* half-Heusler MnNiSb: phonons alone in PBEsol, with the spins held in order, at 300 K electron MFP for e-ph scattering ℓe-ph(300 K) 17.0 nm, phonon-limited electrical resistivity at 300 K 9.19 uOhm cm [measured: resistivity = 60 μΩ cm (C1_b half-Heusler, approximate)]
* NaInSe2 [#166]: strained cells' stresses (r2SCAN+rVV10) longitudinal elastic stiffness given to AMSET 84 GPa
* spinel cadmium indate [#227]: r²SCAN atomic volume 14 Å3/atom [measured: volume = 13.75 Å³/atom (diffraction)]
* NiFeNbO4F2 [#6]: r2SCAN+U shear modulus G 71 GPa, E 186 GPa
* KLiZn3O4 [#8]: HSE06 with spin-orbit coupling where it matters, at 300 K density of states effective mass for electrons mde with the HSE06 hybrid functional 0.35 m_0
* SrMgV(PO4)2 [#2]: r2SCAN+U ΔHf -2.9 eV atom⁻¹
* Mg3BiSb [P3m1]: Boltzmann equation in r2SCAN average relative linewidth ⟨Γ/ω⟩ at 300 K from the r2SCAN phonon Boltzmann equation 9.60 %
* Sc5O6(11-1) surface [#12]: r²SCAN vacuum work function 3.0 eV
* rhombohedral antimony telluride [#166]: r²SCAN mass density 6.08 g/cm3, energy relative to the most stable decomposition products -36 meV/atom, cohesive energy of the solid 2.51 eV atom⁻¹ [measured: density = 6.5 g/cm³ (300 K), cohesive energy = 2.53 eV per atom (heats of formation)]
* Mn8Ge [#69]: r2SCAN+DMFT at 600 K with a fixed double counting change in resistivity ρ on lowering the assumed scattering rate from Γ to Γ/10 2 %, paramagnetic-state power factor at 600 K from dynamical mean-field theory 0.0 μW/(cm K²), paramagnetic-state electron thermal conductivity at 600 K from dynamical mean-field theory 9.0 W/mK
* CrB-type YGe [Cmcm], (010) surface: r²SCAN surface formation energy 1.0 J/m2
* MnGa2 [#2], gap: HSE06, wavelength: 248, period: 100, width: 30, height: 150: Meep, on r2SCAN extinction ratio of the wire grid at 248 nm 28.4 dB, WGP transmittance at 248 nm 55 %
* LaNiCuSn2(103) surface [#129], ISPIN = 1: r²SCAN vacuum work function 4.0 eV
* ScRu2Al [Fm-3m]: r²SCAN atomic volume 15 Å3/atom
* Mg2ZnTe3 [#9]: r2SCAN+rVV10 theoretical Eg 2.6 eV
* Ba2Al3Ge [#25]: r²SCAN shear modulus G 34 GPa, E 81 GPa
* bismuth oxide (Bi2O3) [#114]: r²SCAN mass density 8.91 g/cm3, energy relative to the most stable decomposition products 8 meV/atom, cohesive energy of the solid 3.89 eV atom⁻¹ [measured: density = 9.17 g/cm³ (β, metastable phase); Bi2O3 (P21/c): cohesive energy = 1735.6 kJ/mol (298 K, enthalpy of atomisation at 298.15 K)]
* Er2Mn2C3 [C2/m]: r2SCAN+DMFT at 600 K with a fixed double counting, paramagnetic, from the conductivity under 0.5 eV ħω_p (DMFT, σ(ω) integrated from 0 to 0.5 eV) 3.29 eV
* MgCdZn2Se4 [#121]: r²SCAN net magnetic moment μ 0.0 μB per atom
* Ga2Se5 [#12]: r2SCAN+rVV10 mass density 5.10 g/cm3, energy relative to the most stable decomposition products 33 meV/atom, cohesive energy of the solid 3.26 eV atom⁻¹
* Cu2Ga2TeSe3 [#5]: DD-r2SCANH with spin-orbit coupling theoretical Eg 1.1 eV
* AgInSiSe4(121) surface [#82]: r2SCAN+rVV10 (remark: may be polar) surface formation energy 0.7 J/m2
* ScTi4N5(31-2) surface [#12]: r²SCAN vacuum work function 2.6 eV
* Ca5As3 [#193]: r2SCAN, with independent particles Im(ñ) of the film at 248 nm 1.79, optical constant n of the film at a wavelength of 248 nm 1.81